alpha-beryllia
functional: vdW-DF3-opt2
calculated minimum direct band gap: 7.64 eV
measured: band gap = 10.6 eV (wurtzite)